Calculated properties

Calculations on orthorhombic Li2SnTeO6 [Pnn2] with DFT-r2SCAN yield an atomic volume of 10.9 Å³/atom. In experiments on it, the volume is 10.89 Å³/atom (diffraction).
Calculations on orthorhombic AgMg2InSe4 [Pmn2_1] with DFT-HSE06 yield an atomic volume of 27.3 Å³/atom.
Calculations on trigonal FeCo4Al [P3m1] with DFT-r2SCAN yield an atomic volume of 11.4 Å³/atom.
Calculations on tetragonal CuIn3As2Se2 [P-4m2] with DFT-r2SCAN yield an atomic volume of 26.5 Å³/atom.
Calculations on IrGa3 [P42/n] with r²SCANh yield an atomic volume of 17.0 Å³/atom.
Calculations on rhombohedral Bi2Sn3Te6 [R-3m] with HSE06+D3 yield an atomic volume of 31.2 Å³/atom.
Calculations on spinel Sn3N4 with DFT-r2SCAN yield an atomic volume of 13.2 Å³/atom.
With DFT-r2SCAN, we obtain for rhombohedral Ca8NiPt7F48 [R-3] an atomic volume of 14.4 Å³/atom.
With DFT-r2SCAN, we obtain for rhombohedral ZnGeF6 [R-3] an atomic volume of 11.8 Å³/atom.
Calculations on Li2CdSiS4 [Pmn21] with DFT-r2SCAN yield an atomic volume of 20.6 Å³/atom.
Calculations on Y2CH2 [P-3m1] with r²SCAN+rVV10 yield an atomic volume of 13.9 Å³/atom. In the lab, it shows a volume of 13.88 Å³/atom (diffraction).
With r²SCANh, we obtain for trigonal Ba7ScTa16O48 [P-31m] an atomic volume of 15.2 Å³/atom.
With DFT (LDA), we obtain for orthorhombic Zr4Ni3Ir [Pmm2] an atomic volume of 16.3 Å³/atom.
Calculations on monoclinic Tb2Ir2Hg [C2/c] with DFT-r2SCAN yield an atomic volume of 21.4 Å³/atom.
Calculations on AgZn3InS5 [P1] with r²SCAN+rVV10 yield an atomic volume of 21.2 Å³/atom.
Calculations on pyrochlore Sc2Si2O7 [Fd-3m] with DFT-r2SCAN yield an atomic volume of 9.1 Å³/atom. When Sc2Si2O7 (C2/m) is measured, the volume is 11.47 Å³/atom (diffraction).
With DFT-r2SCAN, we obtain for rhombohedral Y2Au3Cd3 [R3m] an atomic volume of 21.2 Å³/atom.
With DFT-r2SCAN, we obtain for olivine-type Mg2SiSe4 an atomic volume of 23.4 Å³/atom.
With r²SCAN+U, we obtain for cubic Rb2NaCeF6 [Fm-3m] an atomic volume of 18.5 Å³/atom.
Calculations on rhombohedral Mg2RhCu3 [R-3m] with DFT-r2SCAN yield an atomic volume of 14.4 Å³/atom.
With DFT-HSE06, we obtain for BiMgO3 [R3] an atomic volume of 12.5 Å³/atom.
With r²SCAN+D4, we obtain for monoclinic ZrNb2Te6 [C2/m] an atomic volume of 28.5 Å³/atom.
Calculations on orthorhombic Th2Al3Si4 [Cmce] with DFT-r2SCAN yield an atomic volume of 19.0 Å³/atom.
With r²SCAN+rVV10, we obtain for tetragonal BaSnF4 [P4/nmm] an atomic volume of 16.7 Å³/atom.